Calculated properties

| Crystal | Symmetry | System | Theory | Remark | max. atomic spin moment ms [μ_B] | measured |
|---|---|---|---|---|---|---|
| K5NaMnCl8 | Immm | - | HSE06 | - | 4.496 | - |
| Na3Ag2Cl5 | Immm | neutral Ag vacancy, 30-atom cell | PBEsol | - | 0.122 | - |
| Ti5SiN8 | I-4 | neutral Ti-site vacancy (V(Ti)) (site 1 of 2), 28 atoms/cell | r2SCAN | - | 0.471 | - |
| RuCo5 | C2/m | (100) surface, 18.3 Å film | PBEsol | - | 1.725 | - |
| cubic potassium manganese fluoride | - | - | PBEsol | - | 4.468 | ordered moment = 5.1 μB (perovskite, for Mn, neutron diffraction) |
| CoIr2 | C2/c | (001) facet, film 8.6 angstroms in thickness | r2SCAN | doubtful | 1.906 | - |
| CrI3 | P3112 | sheet, 2 layers | LDA | - | 3.359 | - |
| MnBi2Se4 | P-1 | - | HSE06 | not the ground state | 4.446 | MnBi2Se4 (C2/m): ordered moment = 3.45 μB (single crystal, for Mn, 4.2 K, single-crystal neutron diffraction) |
| ScIn2Al3N6 | P31m | neutral Al-site vacancy (V(Al)), 36 atoms/cell | PBEsol | doubtful | 0.432 | - |
| Sr2PdO3 | Immm | Fe incorporated on the Pd sublattice (Fe(Pd)), 1-in-5 replacement | LAK | - | 3.187 | - |
| trirutile iron tellurate | - | (001) facet, film 17.9 angstroms in thickness | PBE+U | not the ground state | 4.180 | - |
| MgMnZn2Cl8 | - | sheet | PBEsol | - | 4.416 | - |